Within the study of doping limits (r2SCAN+rVV10, against HSE06's band edges), Al₃GaSb₄ [P-43m] is found to have an n-type Fermi-level pinning position below the conduction band edge of -0.39 eV, a p-type Fermi level limit above E_v of -0.55 eV and a doping limit (lesser of n-type and p-type) of -0.55 eV. Within r2SCANh, Cd15ReO8Te8 [C2] is found to have an average volume per atom of 23.6 Å^3/atom. Within DFT (r2SCAN), orthorhombic Pt₃Si is found to have an average volume per atom of 14.8 Å^3/atom. Within DFT (r2SCAN), the (13-1) surface of Pt₅Ni₇ [P2] (remark: on the second side of (13−1), S next to Ni and Pt, H to Pt) is found to have a H₂S dissociated-state energy with the fragments next to each other (r2SCAN meta-GGA) of -1.78 eV. Within r2SCAN+rVV10, nickel(II) thiocyanate [C2/m] is found to have a crystallographic density D_x of 2.66 g/cc, a decomposition energy (negative if stable) of 313 meV per atom and a cohesive energy per atom of 5.05 eV atom⁻¹. Mn₂Ni₃Li₅O₁₀ [P-1] was studied in r2SCAN+U, where its computed direct gap E_g^dir equals 0.68 eV. Heusler AlHfCu₂ was studied in DFT (r2SCAN), where its crystallographic density D_x equals 9.45 g/cc, its cohesive energy per atom equals 4.79 eV atom⁻¹ and its total DOS at the Fermi energy equals 0.283 per eV per atom. Within HSE06 with spin-orbit coupling where it matters, at 300 K, BiAl₂₇P₂₆ [F-43m] (carriers: holes) is found to have a HSE06 density-of-states hole mass m_dh of 1.05 m₀. Within DFT (LDA), AlNb₃C₂ [P6₃/mmc] is found to have a crystallographic density D_x of 7.03 g/cc, a decomposition energy (negative if stable) of -11 meV per atom and a total DOS at the Fermi energy of 0.28 per eV per atom. Within hybrid DFT (HSE06), Sn₂Bi₂Te₅ [P-3m1] is found to have a computed direct gap E_g^dir of 0.56 eV. Within DFT (r2SCAN), jeppeite (potassium hexatitanate) is found to have a ΔE_f of -3.20 eV atom⁻¹. Within r2SCAN+D4, the (001) surface of CdBi [C2/m] is found to have an E_vac − E_F of 4.14 eV. Within r2SCAN+rVV10, CdAg₂GeTe₂S₂ [C2] is found to have a ΔE_f of -0.28 eV atom⁻¹. The (010) surface of IrRuO₄ [Cmmm] was studied in DFT (r2SCAN), where its surface formation energy equals 1.57 J/m2. The (0001) surface of Ta₂Zn₄O₉ [P-3c1] was studied in HSE06, as a correction to r2SCAN, where its E_vac − E_C (HSE06) equals 2.17 eV and its IP (HSE06, most stable facet) equals 6.97 eV. Au₅Ba [P6/mmm] was studied in DFT (r2SCAN), where its average volume per atom equals 22.2 Å^3/atom. Experiment gives Au5Ba (P6/mmm) a volume of 21.23 Å³/atom (diffraction).